Calculated properties

Pt5Ag3 (Cmmm, orthorhombic), lithium atom occupying a silver lattice site (next to 2 Ag and 10 Pt), Li doping level: 16.7% / DFT-r2SCAN / density of states within about 0.4 eV of the Fermi energy: 0.760 states/eV per atom
ScTaRuIr (F-43m), Mo substituting for Ta, 1 in 8 / AM05 / density of states within about 0.4 eV of the Fermi energy: 0.845 states/eV per atom
SrCaAu2Sn2 (P-3m1, trigonal), barium atom occupying a strontium lattice site, on 1 of 6 sublattice sites / DFT-PBEsol (remark: doubtful) / density of states within about 0.4 eV of the Fermi energy: 0.388 states/eV per atom
PdBiSe (P3m1, trigonal), neutral selenium on the palladium site, supercell of 27 atoms / DFT-PBEsol / density of states within about 0.4 eV of the Fermi energy: 0.451 states/eV per atom
CoNi7 (Fm-3m, cubic), neutral nickel-site vacancy (next to 2 Co and 10 Ni), supercell of 32 atoms / DFT-r2SCAN / density of states within about 0.4 eV of the Fermi energy: 1.093 states/eV per atom / near-E_F spin polarization: -74.19 % / M_tot per cell: 26.96 Bohr magnetons / maximum atom-resolved spin moment: 2.029 Bohr magnetons
Sr2AuIn6 (P-3m1, trigonal), silver atom occupying an indium lattice site, on 1 of 36 sublattice sites / DFT-HSE06 / density of states within about 0.4 eV of the Fermi energy: 0.445 states/eV per atom
Sc3Au2CuZn3 (P31m, trigonal), neutral hydrogen in an interstitial position, supercell of 27 atoms / r2SCAN+SOC / density of states within about 0.4 eV of the Fermi energy: 0.566 states/eV per atom
Ag5Cu3 (R-3m, rhombohedral), magnesium atom occupying a silver lattice site (site 2 of 3), on 1 of 20 sublattice sites / r2SCAN+SOC / density of states within about 0.4 eV of the Fermi energy: 0.269 states/eV per atom
Co3Si (I4/mcm, tetragonal) / GAM / density of states within about 0.4 eV of the Fermi energy: 1.131 states/eV per atom / near-E_F spin polarization: -68.33 % / maximum atom-resolved spin moment: 1.143 Bohr magnetons
TiTa2VC3 (R3m), Si substituting for C (next to 3 Ta and 3 V), 1 in 12 / r2SCAN+rVV10 (remark: doubtful: the average over energy may be far from the value at the Fermi level itself, and can even change the other way) / density of states within about 0.4 eV of the Fermi energy: 0.516 states/eV per atom
Heusler MnFe2Si / DFT-r2SCAN / density of states within about 0.4 eV of the Fermi energy: 0.722 states/eV per atom / near-E_F spin polarization: 93.94 % / maximum atom-resolved spin moment: 2.831 Bohr magnetons
MoVS3Se (P3m1), neutral Mo vacancy (next to 6 S), 36-atom cell / rVV10 / density of states within about 0.4 eV of the Fermi energy: 0.314 states/eV per atom / near-E_F spin polarization: -26.94 % / M_tot per cell: 5.243 Bohr magnetons / maximum atom-resolved spin moment: 0.814 Bohr magnetons
TiNbO4 (Pmma, orthorhombic) / TASK / density of states within about 0.4 eV of the Fermi energy: 0.285 states/eV per atom / near-E_F spin polarization: 91.81 % / maximum atom-resolved spin moment: 0.613 Bohr magnetons
AgAu2Sn (Cmc21) / AM05 / density of states within about 0.4 eV of the Fermi energy: 0.362 states/eV per atom
Mg2Fe3P (R-3m) / PBEsol+SOC (remark: not the ground state) / density of states within about 0.4 eV of the Fermi energy: 0.805 states/eV per atom / maximum atom-resolved spin moment: 1.747 Bohr magnetons / maximum absolute m_orb over all atomic sites: 0.050 Bohr magnetons
Ca2MgNi2 (P4/mbm) / DFT-PBEsol / density of states within about 0.4 eV of the Fermi energy: 0.655 states/eV per atom
Nb5Si3 (P63/mcm, hexagonal), cadmium atom occupying a niobium lattice site (8-fold site), on 1 of 20 sublattice sites / DFT-HSE06 / density of states within about 0.4 eV of the Fermi energy: 0.476 states/eV per atom
Y2Ir3Zn (R-3m, rhombohedral), neutral iridium on the zinc site, supercell of 24 atoms / DFT-HSE06 / density of states within about 0.4 eV of the Fermi energy: 0.520 states/eV per atom
Mn2AlB2 MAB phase / DFT-HSE06 / density of states within about 0.4 eV of the Fermi energy: 0.124 states/eV per atom / near-E_F spin polarization: 68.58 % / maximum atom-resolved spin moment: 0.621 Bohr magnetons; vs experiment: ordered moment = 0.71 μB (for Mn, at 1.6 K, by neutron diffraction)
Sr3MgN (R-3m, rhombohedral) / DFT-PBEsol / density of states within about 0.4 eV of the Fermi energy: 0.789 states/eV per atom
V6GeSb (Pm-3), Zn substituting for Ge, 1 in 4 / DFT-HSE06 / density of states within about 0.4 eV of the Fermi energy: 0.765 states/eV per atom
Pd5SnSe (P4/mmm, tetragonal) / BEEF-vdW / density of states within about 0.4 eV of the Fermi energy: 0.567 states/eV per atom
RhPtGe (F-43m, cubic), neutral platinum-site vacancy, supercell of 24 atoms / DFT (LDA) / density of states within about 0.4 eV of the Fermi energy: 0.411 states/eV per atom
CaAu10Cu2 (P-1, triclinic), neutral copper on the gold site (10-fold site), supercell of 26 atoms / DFT-r2SCAN / density of states within about 0.4 eV of the Fermi energy: 0.266 states/eV per atom